First-principles data

Compound, Symmetry, Case, Theory, Remark, Result, expt.
Mg2 Ni1 S4, No. 65, -, BEEF-vdW, -, mean atomic volume 19 Å³ per atom, -
Ca2 Pt3 Zn1, No. 166, "neutral V_Ca, supercell of 24 atoms", optB88-vdW, -, mean density of states in a window of roughly ±0.4 eV centred on EF 0.406 states/eV per atom, -
L12 Pt3In, -, -, HSE12, -, mean density of states in a window of roughly ±0.4 eV centred on EF 0.516 states/eV per atom, -
Sc4Ni4Ga3Si, P2/m, -, MS-B86bl, doubtful: it includes the strain energy of another functional's geometry, mixing enthalpy with respect to Imma ScNiGa and Imma ScNiSi 1.990 meV per atom, -
Cr1 Ir6 Ti1, No. 123, -, r2SCAN meta-GGA, -, unit-cell parameter a 5.415 Å; c-axis length 3.829 Å, -
La3 Mn2 O14 Sb3, No. 166, -, SevenNet-0 (machine-learned potential), -, mean atomic volume 14 Å³ per atom, -
Y4Ni3Bi8, P-4m2, "neutral Ni interstitial, 30-atom cell", HSE06 hybrid DFT, -, mean density of states in a window of roughly ±0.4 eV centred on EF 0.433 states/eV per atom, -
As2 Co2 Ni3, No. 72, "(010) facet, 11.0 Å thick layer", r2SCAN meta-GGA, -, mean density of states in a window of roughly ±0.2 eV centred on EF 0.645 states/eV per atom; spin polarisation near the Fermi level -30.00 %; maximum spin magnetic moment on a single atom 1.785 μ_B, -
211 MAX phase Ta2AlC, -, "Co_Al, substitution level 1/8", HSE06 hybrid DFT, -, substitutional energy 1.0 eV, -
Mg1 O4 Ti2, No. 227, -, PBEsol+U, -, mean density of states in a window of roughly ±0.4 eV centred on EF 0.561 states/eV per atom, -
Ag2Al2STe3, C2, -, HSE06 hybrid DFT, -, density 5.045 g/cm³; mean nearest-neighbour distance 2.491 Å; unit-cell parameter a 12.99 Å; lattice parameter b 6.288 Å; c-axis length 6.171 Å; β (conventional cell) 116.6 deg, -
Bi12 O20 Sn1, No. 197, "P_O (3-fold site), substitution level 1/20", DSH, doubtful, calculated max. energy gap near EF 1.710 eV, "undoped Bi12 O20 Sn1 (I23): band gap 2.86 eV (powder, 295 K, diffuse reflectance)"
Al1 Ga5 P6, No. 25, "neutral Al_P (site 2 of 4), relative to the pure elements, supercell of 24 atoms", DFT-LDA, doubtful: it includes the strain energy of another functional's geometry, defect formation energy 2.7 eV, -
Cu8 Hf1 In3, No. 156, "neutral V_Cu (site 1 of 4), supercell of 36 atoms", r2SCAN+SOC, -, mean density of states in a window of roughly ±0.4 eV centred on EF 0.322 states/eV per atom, -
CrAl3, I4/mmm, "Fe substituting for Cr, 1 in 8", HSE06 hybrid DFT, -, mean density of states in a window of roughly ±0.4 eV centred on EF 0.207 states/eV per atom; spin polarisation near the Fermi level -4.02 %; total spin moment per cell 0.176 μ_B; maximum spin magnetic moment on a single atom 3.538 μ_B, -
C1 Nb1, No. 187, -, WC, -, mean density of states in a window of roughly ±0.4 eV centred on EF 0.756 states/eV per atom, -
P1 Ru1 Se1, No. 14, "(010) facet, 5.9 Å thick layer", r2SCAN meta-GGA, -, mean nearest-neighbour distance 2.309 Å; z_max − z_min of the slab's atomic positions 4.545 Å; closest atom–atom distance 2.275 Å, -
Ca3HfSn2N6, C2/m, -, DFT (PBEsol), -, formation energy per atom -0.9 eV/atom, -
Ag1 Al2 Au1 O4, No. 187, "Cd_Al, substitution level 1/8", r2SCAN meta-GGA, "doubtful: the moment doesn't fit the electron count, so bands are partly filled on this k-mesh", total spin moment per cell 0.787 μ_B; maximum spin magnetic moment on a single atom 0.135 μ_B, -
Mg1 Pd2 Sc3, No. 123, "(110) facet, 11.9 Å thick layer", DFT (PBEsol), -, surface energy 1.3 J m-2, -
B4 Ga1 P5, No. 160, "Al_Ga, substitution level 1/4", r2SCAN meta-GGA, -, mean density of states in a window of roughly ±0.4 eV centred on EF 0.067 states/eV per atom, -
CuGaGe3, P3121, -, r2SCAN meta-GGA, -, mean density of states in a window of roughly ±0.4 eV centred on EF 0.365 states/eV per atom, -
L10 CoNi, -, "(110) facet, 8.6 Å thick layer", r2SCAN meta-GGA, -, mean density of states in a window of roughly ±0.2 eV centred on EF 0.819 states/eV per atom; spin polarisation near the Fermi level -67.50 %; maximum spin magnetic moment on a single atom 2.108 μ_B, -
Ba1 Ir1 O6 Sc1, No. 149, "neutral Ba_i, supercell of 27 atoms", HISS, -, total spin moment per cell 8 μ_B; maximum spin magnetic moment on a single atom 1.393 μ_B, -
Mo1 Sn1 Ti1, No. 139, -, DFT (PBEsol), -, C33 185.2 GPa; C44 52.99 GPa; polycrystalline Poisson's ratio ν (Hill average) 0.317; polycrystalline longitudinal sound velocity 5.090 km/s; polycrystalline transverse sound velocity 2.636 km/s; Debye temperature from elastic constants 331.6 K, -
In1 Ni3, No. 139, "(100) facet, 7.5 Å thick layer", DFT (PBEsol), -, surface energy 1.9 J m-2, -
Pd5Ag2Au, Cmmm, -, EAM (force field), -, incompressibility 168 GPa, -
Cs1 Ir1 O4 Rb2, No. 119, "S_O, substitution level 1/16", r2SCAN+rVV10, -, substitutional energy 2.0 eV, -
Pd5AuIn3, P63/mcm, "neutral Au vacancy, 36-atom cell, from the pure elements", HSE06 hybrid DFT, doubtful: it includes the strain energy of another functional's geometry, defect formation energy 0.8 eV, -
Co4 In1 S8, No. 216, "(001) facet, 4.8 Å thick layer", PET-OMat-S (machine-learned potential), -, surface energy 0.3 J m-2, -
Ti2 W3, No. 166, "(0001) facet, 13.7 Å thick layer", DFT (PBEsol), -, mean density of states in a window of roughly ±0.2 eV centred on EF 1.144 states/eV per atom, -
Ga1 In4 N5, No. 44, "(100) facet, 3.4 Å thick layer", DFT (PBEsol), -, ionization energy 5.4 eV, -